Tl4Nb2S11 (P-1), on the r2SCAN+rVV10 structure by G₀W₀@PBE → theoretical band gap 2.00 eV
B2 CoHf (Pm-3m) by vdW-DF3-opt2 → magnetic moment 0.00 μB/atom
monoclinic EuPO4 (P2_1/c) by HSE06+D3 → theoretical band gap 3.13 eV
orthorhombic RhCeAs (Pnma) by r2SCAN+D4 → theoretical band gap 0.11 eV
LiF by PBE → longitudinal sound speed 7.09 km/s, transverse sound velocity 4.25 km/s, Debye temp. 681 K; vs measured: longitudinal speed of sound 7.154 km/s (rock salt, 298 K, adiabatic, Hill average from single-crystal constants, ultrasonic pulse), transverse speed of sound 4.29 km/s (298 K), Debye temperature 732 K (measured at about half the Debye temperature)
CsTi3Bi5 (P6/mmm) by r2SCAN+D4 → bulk elastic modulus 29 GPa
D019 Mn3Ge by revPBE (remark: in its own antiferromagnetic order) → magnetic moment 0.00 μB/atom; vs measured: Mn3Ge (D0_22, I4/mmm): saturation moment per atom 0.23 μB (298 K, composition Mn3.4Ge)
topaz-OH (Al2SiO6H2) (Pnma) by LAK → atomic volume 8.2 Å³/atom
monoclinic Cu2O5S (C2/m) by r2SCANh → theoretical smallest direct gap 2.65 eV
chalcopyrite LiGaTe2 (I-42d) by PBE0 → theoretical band gap 3.17 eV; vs measured: band gap 2.41 eV (chalcopyrite, single crystal, 298 K)
B33 PtHf (Cmcm) by PBE → atomic volume 18.9 Å³/atom; vs measured: PtHf (Pm-3m): volume 16.85 Å³/atom (diffraction)
L12 Pt3Fe (Pm-3m) by MACE-MPA-0 (a learned potential that was trained on PBE), at its own relaxed structure and not DFT's → atomic volume 14.9 Å³/atom; vs measured: volume 14.42 Å³/atom (diffraction)
L12 Au3Pd (Pm-3m) by rev-vdW-DF2 → enthalpy of formation -0.07 eV/atom; vs measured: Au3Pd (alloy, Fm-3m): formation enthalpy -32 kJ/mol (298 K, direct reaction calorimetry)
alpha-Sn (Fd-3m) by PET-OMat, harmonic, on a structure that the potential relaxed and DFT didn't → zone-center TO phonon frequency 178 cm^-1, LO phonon frequency at Γ 178 cm^-1; vs measured: zone-centre TO phonon 196 cm⁻¹ (α (diamond structure), 298 K, degenerate with LO), zone-centre LO phonon 200 cm⁻¹ (298 K, semiconducting form)
monoclinic TlAsSe2 (P2_1/c) by r2SCAN-L → atomic volume 29.4 Å³/atom; vs measured: volume 27.29 Å³/atom (293 K, diffraction)
orthorhombic CsSCN (Pnma) by vdW-DF-cx → longitudinal sound speed 2.51 km/s, transverse sound velocity 1.27 km/s, Debye temp. 138 K; vs measured: Debye temperature 132 K (from elastic constants, from room-temperature ultrasonic elastic constants)
cubic Laves phase Ir2Y by MS2 → atomic volume 17.6 Å³/atom; vs measured: volume 17.58 Å³/atom (diffraction)
UN (Fm-3m) by optB86b-vdW → unit-cell parameter a 4.846 Å; vs measured: a = 4.89 Å
α-InCl, on the r2SCAN+rVV10 structure by LAK → theoretical band gap 2.44 eV
Ta4AlC3 (P63/mmc) by PBE → isotropic shear modulus 151 GPa, tensile modulus (isotropic) 373 GPa, Poisson coefficient ν in the isotropic approximation 0.236, C11 439 GPa, C12 151 GPa, C13 144 GPa; vs measured: shear modulus 132 GPa (β, 413 MAX phase), Young's modulus 324 GPa (β, 413 MAX phase), Poisson's ratio 0.23 (β)
orthorhombic BaBr2 (Pnma) by r2SCAN → unit-cell parameter a 8.328 Å, unit cell dimension b 4.992 Å, cell length c 9.979 Å; vs measured: a = 8.276, b = 4.956, c = 9.919 Å (diffraction, on the paper's own axes)
NaCl-type KH by vdW-DF-cx → atomic volume 22.6 Å³/atom; vs measured: volume 23.15 Å³/atom (diffraction)
monoclinic Na2B8O13 (P2_1/c) by PBEsol → unit-cell parameter a 8.484 Å, unit cell dimension b 17.900 Å, cell length c 6.538 Å, β 95.72 deg
tetragonal EuSe2 (I4/mcm) by PBE → Eu spin moment 6.71 μB